compound  symmetry  system  functional  remark  lattice thermal conductivity along the c axis at 300 K [W/(m K)]  lab value
trigonal CdMg3S6Zn2  P3m1  -  PBEsol  doubtful  4.106  -
In2Al2PAs3  R3m  -  r2SCAN  doubtful  9.587  -
r-BN  R3m  -1% uniaxial strain along [11-20]  r2SCAN+rVV10  doubtful  8.814  unstrained BN (hexagonal (α-BN), P63/mmc): thermal conductivity = 2.9 W/(m K) (along c)
trigonal ordered Ga0.5Al0.5As  P3m1  +0.5% (0001) biaxial strain  PBEsol  doubtful: two programs disagree under PBEsol  30.02  unstrained Ga0.5Al0.5As (alloy, F-43m): thermal conductivity = 11 W/(m K) (alloy)
rhombohedral ordered AlP0.6Sb0.4  R3m  -  PBEsol  doubtful: two programs disagree under PBEsol  12.35  -
wurtzite magnesium telluride  P63mc  -  PBEsol  doubtful: two programs disagree under PBEsol  9.214  -
Ga3Al5As4Bi4  R3m  -  PBEsol  doubtful; metallic, and in good metals electrons carry most of the heat; the lattice part leaves out scattering by electrons, so may be too high  3.701  -
trigonal Al5InN6  P3m1  -  PBEsol  doubtful  29.71  -
trigonal Li2HfF6 (lithium hexafluorohafnate)  P-31m  -  PBEsol  doubtful: two programs disagree under PBEsol  3.578  -
In2Al2AsP3  R3m  -  PBEsol  doubtful  11.06  -
tetragonal ordered Mg0.5Cd0.25Zn0.25Se  I-42m  -  r2SCAN  doubtful  6.596  -
AlSiTe  R-3m  -  rVV10  doubtful  2.431  -
MoWTe4  P-3m1  2 + 2 superlattice  r2SCAN+rVV10  doubtful  1.121  -
tetragonal ordered Sn0.5Ge0.5Se2  I-4  -  r2SCAN  doubtful  2.780  -
beta-gallium(II) sulfide  -  P63/mmc symmetry prior to optimization  r2SCAN+D3(BJ)  doubtful: two programs disagree under rev-vdW-DF2  1.833  thermal conductivity = 10 W/(m K) (single crystal, in the basal plane, 295 K, steady-state heat flow)
tetragonal ordered Ga0.5Al0.5N  I-42d  -  PBEsol  doubtful: two programs disagree under PBEsol  94.37  -
MgCd2Zn2Te5  R3m  -  r2SCAN  doubtful  3.241  -
BaMgSbF  P4/nmm  -  PBEsol  doubtful  2.510  -
trigonal CdSeTe2Zn2  P3m1  -  r2SCAN  doubtful  3.626  -
rhombohedral ordered InP0.5As0.25Sb0.25  R3m  -  PBEsol  doubtful  7.602  -
2H-tungsten ditelluride  -  -  r2SCAN+rVV10  doubtful: two programs disagree under rVV10  2.548  -
rhombohedral ordered Mg1.5Zn0.5SiO4  R-3m  -  r2SCAN  doubtful  16.19  -
rhombohedral AlBN2  R3m  P = 4.5 GPa  PBEsol  doubtful  49.78  -
CdHgZn3Te5  R3m  -  r2SCAN  doubtful: the k-mesh, or the interpolation on it, may be too coarse  1.349  -